First-principles data

HSE06 hybrid DFT predicts that ordered Sn0.8Ge0.2Te (space group I4/mmm) has a calculated minimum direct band gap of 0.319 eV.
SevenNet-0 (machine-learned potential) predicts that Co7Ti (space group P-6m2) (+0.75% equibiaxial strain in (0001)) has an average volume per atom of 11.4 Å3/atom.
MACE-MPA-0 (machine-learned potential) predicts that Sn2CuCo9 (space group P-3m1) has a min. optical phonon freq. at Γ (imag. as negative) of 59.01 cm⁻¹.
SCAN+rVV10 gives LiPt2 (space group Fd-3m) an average volume per atom of 15.9 Å3/atom. In the lab, it shows a volume of 18.29 Å³/atom (diffraction).
r2SCAN+D3(BJ) gives C2H3AuClN (space group P2_1/m) (under 2 GPa pressure) a min. optical phonon freq. at Γ (imag. as negative) of 28.98 cm⁻¹.
AM05 gives ordered SnS0.75Te0.25 (space group Amm2) (-0.8% equibiaxial strain in (100)) an E_strain of 0.875 meV/atom and an average in-plane normal stress (+ tensile, − compressive) of -0.692 GPa.
DFT-LDA predicts that HgCrO2 (space group R-3m) (parallel spins) has a density of states within about 0.4 eV of the Fermi energy of 0.508 states/eV per atom, a spin polarisation near the Fermi level of 84.46 % and a maximum local spin moment of 2.291 Bohr magnetons.
HSE06 hybrid DFT gives HfPbSiO5 (space group C2/c) (-1.5% equibiaxial strain in (100)) (remark: doubtful) a CBM effective mass of 1.33 m_0.
HSE06 hybrid DFT predicts that CuFeSi (space group Cmcm) (under 4 GPa pressure) has a net spin moment of 0.00 μB/atom.
DFT (PBEsol) gives zinc monosulfide (space group P6_3mc) (+2.4% strain applied along the [11-20] axis) a calculated minimum direct band gap of 2.003 eV. Experimentally, unstrained ZnS (β, F-43m) has a band gap of 3.66 eV.
HSE06 hybrid DFT gives V2GeO6 (space group C2/m) (spins alternating (010) planes) a maximum local spin moment of 0.957 Bohr magnetons.
PET-OMat-S (machine-learned potential) predicts that W3Nb (space group Cmcm) (remark: without LO-TO splitting) has a highest-frequency Γ mode without LO–TO splitting of 258 cm⁻¹.
DFT (PBEsol) gives BiTlKH (space group P3m1) (lattice fixed to that of KInBiH) an elastic stiffness coefficient c44 of 10.94 GPa, a Hill-averaged Poisson ratio of 0.280, a longitudinal sound velocity vl (polycrystalline) of 2.262 km s⁻¹, a polycrystalline shear wave velocity of 1.250 km s⁻¹ and a Debye temperature derived from elastic moduli of 136.2 K.
DFT (PBEsol) predicts that ordered Zr0.5Ti0.5O2 (space group C2/m) has an average volume per atom of 12.8 Å3/atom.
DD-RSH-CAM gives CsRbLa2O4 (space group P-6m2) a calculated bandgap of 5.65 eV.
r2SCAN+rVV10 gives PtSn2HfS8 (space group P3m1) ((0001) in-plane biaxial strain of +3.6%, no out-of-plane cell relaxation) a strong-absorption edge at α = 10 × 10⁴ cm⁻¹ of 1.966 eV, a spectral reflectance at 589 nm of 33.04 %, an index of refraction n for 589 nm light of 3.518, an optical extinction coefficient at a wavelength of 589 nm of 0.776, an index of refraction n for 193 nm light of 2.195 and an optical extinction coefficient at a wavelength of 193 nm of 1.696.
HSE06 hybrid DFT gives Cs4Cu2PBi (space group Amm2) a calculated bandgap of 1.55 eV.
r2SCAN meta-GGA gives AgGdO2 (space group P6_3/mmc) an average volume per atom of 17.2 Å3/atom.
DFT (PBEsol) gives ordered In0.2Al0.8P0.8Sb0.2 (space group R3m) (+1% equibiaxial strain in (0001)) (remark: doubtful: the gap is so narrow that the bands may be inverted) a CBM effective mass of 0.36 m_0.
PET-OMat-S (machine-learned potential) gives Mg4Sb2N (space group I4/mmm) a bulk modulus B0 of 65 GPa.
r2SCAN meta-GGA predicts that Ag2TaHf5 (space group P-4m2) (-2.4% strain applied along the [001] axis) has a ⟨ε⊥⟩ of 0.574 %.
DFT-LDA predicts that lithium pertechnetate (space group Cmcm) has a calculated minimum direct band gap of 3.432 eV.
HSE06 hybrid DFT gives Al3Ag4MgCa2 (space group P-4m2) (lattice fixed to that of Ca2MgAg4Ga3) a density of states within about 0.2 eV of the Fermi energy of 0.379 states/eV per atom.
DFT (PBEsol) gives ordered Sn1.25Si0.75Pb (space group P3m1) (under 2 GPa pressure) an average volume per atom of 31.2 Å3/atom.
r2SCAN meta-GGA predicts that Pd7V3 (space group C2/m) (FM state) has a density of states within about 0.4 eV of the Fermi energy of 0.912 states/eV per atom, a spin polarisation near the Fermi level of 57.60 % and a maximum local spin moment of 1.910 Bohr magnetons.
r2SCAN meta-GGA predicts that chalcopyrite silver gallium disulfide (+1.6% equibiaxial strain in (110)) has a harmonic average of the effective mass of holes over crystal directions of 0.536 m_0 and an average in-plane normal stress (+ tensile, − compressive) of 1.698 GPa.
DFT (PBEsol) predicts that Zn3Ni2Nb2 (space group C2/m) (-2% strain applied along the [010] axis) has a density of states within about 0.2 eV of the Fermi energy of 0.655 states/eV per atom, an E_strain of 2.176 meV/atom and a uniaxial stress (tension positive) of -2.350 GPa.
PBEsol+SOC predicts that Sn2Mn2Sm (space group I4/mmm) (remark: not the ground state) has a net spin moment of 2.39 μB/atom.
HSE06 hybrid DFT predicts that Mn2NiFeO6 (space group R3) (remark: not the ground state) has a net spin moment of 1.20 μB/atom.
vdW-DF2 predicts that AuMo3 (space group Pm-3n) has a formation energy from the elements of 0.23 eV atom⁻¹.
MS0 predicts that Cu3AuSr4 (space group Pmm2) (remark: doubtful: it includes the strain energy of another functional's geometry) has a formation energy from the elements of -0.23 eV atom⁻¹.
DFT (PBEsol) gives Zn4PbSe5 (space group I4/mmm) a formation energy from the elements of -0.35 eV atom⁻¹.